Crystal; Space group; System; experimental value; Method; Remark; Result
LN-type zinc metastannate; -; -; -; hybrid DFT (HSE06); -; lattice thermal conductivity along the most conductive direction at 300 K from the Boltzmann transport equation with HSE06 8.39 W/m-K
monoclinic CdRuO₄; P2/c; -; -; DFT (r2SCAN); -; V/N 12 Å³ per atom
Li2MgSiSe4; I-42m; -; -; hybrid DFT (HSE06); -; calculated E_gap 3.4 eV
tetragonal In₂TeS₂; I4₁md; -; -; hybrid DFT (HSE06); -; calculated E_gap 2.5 eV
orthorhombic HfTi₂Sn; Cmcm; -; -; DFT (r2SCAN); -; magnetic moment per atom 0.0 μB per atom
CaSb2Te4; R-3m; gap: HSE06, wavelength: 1550, height: 155; -; r2SCAN+rVV10 with the gap of HSE06, with independent particles; -; largest principal refractive index at 1550 nm 4.60
chalcopyrite CdSnP2; I-42d; temperature: 300; thermal conductivity = 14 W/(m K) (chalcopyrite, 300 K); r2SCAN+rVV10; -; "maximum directional lattice thermal conductivity at 300 K from the Boltzmann transport equation with r2SCAN 16.89 W/m-K; r2SCAN-BTE orientationally averaged lattice thermal conductivity at 300 K in the isotopically pure limit 17.53 W/m-K; four-phonon contribution to the total scattering rate of heat-carrying phonons at 300 K (dispersion-corrected r2SCAN) 18.5 %; phonon mean-free-path at a normalised accumulated thermal conductivity of 0.5 at 300 K (Peierls–Boltzmann equation, r²SCAN) 320.7 nm; r2SCAN-BTE κ_l ∥ a at 300 K 16.71 W/m-K; lattice thermal conductivity along the b axis at 300 K (BTE, r2SCAN) 16.71 W/m-K"
cubic ordered CdTe₀.₂₅Se₀.₇₅; P4̄3m; -; -; Boltzmann equation in r2SCAN+rVV10; -; "relative coherence contribution to the lattice thermal conductivity at 300 K (BTE, r2SCAN) 3.45 %; max-to-min anisotropy ratio of the phonon thermal conductivity at 300 K from r²SCAN BTE calculations 1.00; smallest eigenvalue of the κ_L tensor at 300 K (r2SCAN-BTE) 3.86 W/m-K; mean fractional phonon linewidth at T = 300 K from r²SCAN Boltzmann transport calculations 2.86 %; κ_l,avg (300 K, phonon BTE, r2SCAN) 3.86 W/m-K"
tetragonal Ag₂GaBS₄; I4̄; -; -; BSE on r2SCAN; -; B K-edge linear dichroism 1.59 Mb
cubic Pd₃Pb₂S₂; I2₁3; -; -; r2SCAN+rVV10; -; heat of formation -0.5 eV/atom
cubic La₃YO₆; Ia3̄; -; -; hybrid DFT (HSE06); -; "calculated lowest direct bandgap 4.80 eV; calculated SOC-corrected band gap 4.54 eV; D_calc 5.75 g/cc; energy relative to competing phases 21 meV atom⁻¹"
cubic Fe₇PtN₂; Fm3̄m; -; -; r2SCAN, with independent particles; -; "k (film, λ = 193 nm) 2.25; Re(ñ) of the film at 193 nm 1.51"
orthorhombic CaBi₂; Cmcm; -; -; r2SCAN+rVV10; -; "second-highest principal plasma energy divided by the highest 0.95; α_sol (flat surface) 35 %; visible light transmittance of a film 10 nm thick 26 %; −Re(ε)/Im(ε) at a wavelength of 1550 nm 0.58; optical reflectance for 1550 nm light 77 %; 1550 nm reflectivity contrast between light polarizations 26 points"
tetragonal Ti₆C₂O; P4₂/mnm; -; -; DFT (r2SCAN); -; bulk modulus K 196 GPa
orthorhombic Sc₃Ir; Pnma; -; -; r2SCAN, quasi-harmonic to first order; -; "r²SCAN orientation-averaged coefficient of linear thermal expansion at 300 K 10.9 ppm/K; mean α_L (r²SCAN, 300–1000 K) 12.0 ppm/K; Grüneisen γ (300 K, r²SCAN) 1.43; r2SCAN thermal pressure coefficient at 300 K 2.66 MPa/K"
rhombohedral V₃MoO₆; R3; -; -; r2SCAN+U with independent particles and r2SCAN+U's gap; -; "polarization anisotropy of the absorption onset 0.03 eV; ε_∞ (IPA) 7.10; α at λ = 589 nm 8.96 per μm; theoretical maximum solar cell efficiency for a film 50 nm thick 10.6 %"
cubic V₆RhCu; Pm3̄; -; -; DFT-PBEsol; -; "logarithmic average phonon frequency ω_log 25.4 meV; clean-limit London penetration depth 79 nm; clean-limit coherence length 138 nm; spread of SC gap Δ(k) over the FS 41 %; λ × mean-squared phonon energy 348 meV²"
tetragonal SrAg₈Al₄; I4/mmm; -; -; DFT (r2SCAN); -; bulk modulus K 88 GPa
orthorhombic Ba₂IrO₃; Immm; -; -; Meep, on r2SCAN; -; "contrast of the reticle's dense line/space pattern 100 %; mask ΔBF between two pitches 13.9 nm"
hexagonal lithium antimonide; P6₃/mmc; -; Li3Sb (Fm-3m): smallest direct gap = 3.1 eV (film, optical); DFT (r2SCAN); -; calculated lowest direct bandgap 2.33 eV
Zn2PI; I-42d; -; -; AMSET without the carriers' screening of phonons (r2SCAN's bands fitted to HSE06's, with spin-orbit coupling); -; "p-type carrier mobility at 900 K computed with AMSET 4 cm2/V·s; p-type PF_max (AMSET, 900 K) 9.1 μW/(cm K²); thermoelectric power from AMSET for 10¹⁹ holes/cm³ at 900 K 478 μV/K; figure of merit zT at 900 K and optimal hole doping, using an assumed value of κ_l 0.53; AMSET hole mobility along the second-best axis at 900 K 4 cm2/V·s; intrinsic hole–polar-phonon scattering rate at 900 K 443.1 per ps"
monoclinic Mn₂O(BO₃); P2₁/c; -; -; Boltzmann equation in the hybrid HSE06; without scattering by spins; "anisotropy factor κ_lat(max)/κ_lat(min) at T = 300 K from the BTE with the HSE06 hybrid functional 1.19; min. principal κ_L (300 K, BTE, HSE06) 3.44 W/m-K; Tr(κ_ph)/3 at 300 K at the HSE06 level 3.79 W/m-K"
InSbTe3; R3m; -; -; r2SCAN's bands fitted to HSE06's (with spin-orbit coupling); -; band-gap energy of the bands employed, from HSE06 with spin-orbit coupling (SOC) 0.12 eV
Mn2Pd5Zn; Cmmm; (001) surface; -; DFT (r2SCAN); -; surface energy σ 1.7 J/m²